Calculated properties

L12 FePd3, (110)-plane biaxial strain: +0.8%
functional: GGA-PBEsol
net magnetic moment: 1.08 μB/atom
experimental value: unstrained FePd3 (Cu3Au type, Pm-3m): saturation moment per atom 1 μB (approximate value)

C2 In1 Mg1 Mn6 (Fm-3m, No. 225), opposite spins on successive (111) layers
functional: LDA
net magnetic moment: 0.08 μB/atom

Eu1 O3 Ti1 (Pm-3m, No. 221), under an applied pressure of 6 GPa
functional: GGA-PBEsol
net magnetic moment: 1.36 μB/atom
experimental value: Eu1 O3 Ti1 (perovskite, slightly tetragonal at low temperature, I4/mcm) at ambient pressure: saturation moment per atom 1.346 μB (powder, SQUID magnetometry)

Ba1 Bi1 Fe1 Se6 Sr1 (F-43m, No. 216), under an applied pressure of 1 GPa
functional: GGA-PBE
net magnetic moment: 0.31 μB/atom

Cl2 Ni1 O8, isolated sheet, both in-plane lattice constants changed by +1%
functional: PBEsol+U
net magnetic moment: 0.18 μB/atom

Ba2NiWO6 (Fm-3m)
functional: GGA-PBEsol
net magnetic moment: 0.20 μB/atom

Fe1 Ni3 (C2/m, No. 12)
functional: WC
net magnetic moment: 1.11 μB/atom
experimental value: Fe1 Ni3 (Pm-3m): saturation moment per atom 1.183 μB (magnetic induction)

tetrataenite (NiFe), under an applied pressure of 20 GPa
functional: GGA-PBE
net magnetic moment: 1.54 μB/atom
experimental value: NiFe (alloy, Fm-3m) at ambient pressure: saturation moment per atom 1.64 μB (magnetic induction)